Calculated properties

PBEsol run on BaAg4Cd (P6/mmm, hexagonal) finished: magnetic moment per atom = 0.00 μB/atom
r2SCAN+rVV10 run on Be5Te4S (C2) finished: magnetic moment per atom = 0.00 μB/atom
HSE06+D3 run on zinc-blende BP (F-43m) finished: computed direct band gap = 4.40 eV, density = 3.08 g cm⁻³, formation energy with respect to competing phases = -342 meV atom⁻¹ [observed: density 2.9 g/cm³ (sphalerite, low-temperature form); BP (F-43m): smallest direct gap 4.25 eV (film, photo- and electroreflectance)]
r2SCAN run on YCu3Sc2S6 (P2/m, monoclinic) finished: G-modulus = 40 GPa, Young's modulus E = 102 GPa
r2SCAN with the gap of HSE06, with independent particles run on LiMg3Be7BN8 (P3m1) finished: largest principal refractive index in the long-wavelength limit = 2.08, single-oscillator energy E0 = 10.6 eV
r2SCAN+rVV10 run on GaSiSe (R-3m, rhombohedral) finished: G-modulus = 26 GPa, Young's modulus E = 64 GPa
r2SCAN+U run on Cu5V2O8 (P-4, tetragonal) finished: magnetic moment per atom = 0.07 μB/atom
r2SCAN+rVV10 run on AgAlGeO4 (I-4, tetragonal) finished: formation enthalpy = -1.99 eV/atom
derived from AMSET without the carriers' screening of phonons (r2SCAN's bands fitted to HSE06's, with spin-orbit coupling), and from the phonons' Boltzmann equation (r2SCAN+rVV10) run on Sn2TeSe (Pmc21), temperature: 300 finished: ZT_max (n-type, T = 600 K, κph scaled from 300 K) = 1.48
r2SCAN run on Fe2AlSi3 (P21/c) finished: magnetic moment per atom = 0.00 μB/atom
PBEsol run on RbNiO2 (Cmcm) finished: magnetic moment per atom = 0.00 μB/atom
HSE06 run on Na6Pd3TeS5 (Cm, monoclinic) finished: computed E_gap = 0.91 eV
r2SCAN run on (11-20) Cu4Cd2Zn surface (R-3, rhombohedral) finished: γ_surf = 1.28 J m-2
PBEsol, from the optical spectrum run on Ba5Tl3 (P63/mcm), wavelength: 555, thickness: 10 finished: Drude plasma frequency = 2.04 eV
strained cells' levels (r2SCAN, without spin-orbit coupling) run on Cu3Au3Ta2Se8 (R3m, rhombohedral) finished: valence-band deformation potential = 0.8 eV
r2SCAN run on BaGa2O4 (P21) finished: V/N = 15.8 Å³/atom
r2SCAN run on KAu2Zn2 (I4/mmm, tetragonal) finished: formation enthalpy = -0.26 eV/atom
r2SCAN+rVV10 run on Cu6Pd3Te5 (I4/mmm, tetragonal) finished: bulk modulus B0 = 90 GPa
r2SCAN+rVV10 run on Y2SnTe4 (P4/mmm) finished: G-modulus = 27 GPa, Young's modulus E = 69 GPa
r2SCAN run on Ti2MoC2 (C2/m), (101) surface finished: γ_surf = 2.19 J m-2
r2SCAN run on (10-11) Mg2B2N surface (R-3m, rhombohedral) finished: γ_surf = 1.03 J m-2
r2SCAN run on (10-11) AlB2-type hafnium diboride surface (P6/mmm, hexagonal) finished: electron work function = 4.28 eV [observed: HfB2 (P6/mmm): work function 3.54 eV (extrapolated to 0 K from linear high-temperature dependence)]
r2SCAN run on Ir3AlSi3 (P41212) finished: density = 10.85 g cm⁻³, formation energy with respect to competing phases = 88 meV atom⁻¹, cohesion energy = 6.26 eV/atom
PBEsol run on Sc2TcCu (Fm-3m) finished: line resistivity at 8 nm linewidth and 300 K (square cross-section, spin-orbit effects included) = 24.0 μΩ·cm
Boltzmann equation in the hybrid HSE06 run on NaIrO2 (R-3m), temperature: 300 finished: average lattice thermal conductivity at room temperature from the Boltzmann transport equation (HSE06) = 40.60 W/mK, lowest principal lattice thermal conductivity κ_lat at room temperature with the HSE06 hybrid functional = 5.85 W/mK, κ_lat anisotropy (most conductive over least conductive direction) at room temperature in HSE06 = 9.9, mode-averaged phonon linewidth normalized by frequency at room temperature with the HSE06 hybrid functional = 0.9 %, off-diagonal fraction κOD/κL at room temperature from phonon Boltzmann transport at the HSE06 level = 0.26 %
BSE on r2SCAN run on Be2NOF5 (P212121, orthorhombic), element: O finished: Bethe-Salpeter exciton binding energy Eb of the first O 1s absorption peak = 7.8 eV, X-ray linear dichroism (XLD) at the oxygen K edge = 9.99 Mb
r2SCAN run on (101) RuPo2 surface (Pnnm, orthorhombic) finished: γ_surf = 0.60 J m-2
r2SCAN run on Ta4Nb2C5 (R-3m, rhombohedral) finished: G-modulus = 197 GPa, Young's modulus E = 486 GPa
PBEsol run on ScTi6B4N5 (R3m, rhombohedral) finished: formation enthalpy = -1.62 eV/atom
Boltzmann equation in r2SCAN run on Ba6SrCa2Al6O18 (R-3m), temperature: 600 finished: mean phonon thermal conductivity at 600 K calculated with the r2SCAN functional = 1.16 W/mK, κ_lat along the lowest-conductivity axis (T = 600 K, BTE, r²SCAN) = 1.10 W/mK, max/min LTC anisotropy at 600 K (DFT-r2SCAN + BTE) = 1.09, r2SCAN Boltzmann-equation mean phonon linewidth relative to frequency at 600 K = 7.80 %, off-diagonal share of the lattice thermal conductivity at 600 K from r2SCAN Boltzmann transport = 53.00 %
r2SCAN run on InNb6S8 (P-6) finished: formation enthalpy = -1.23 eV/atom
isotropic Eliashberg theory in r2SCAN run on Sc3ZrC3O (Pmmm, orthorhombic) finished: r2SCAN superconducting transition temperature from isotropic Eliashberg theory including any spin-orbit correction = 0.3 K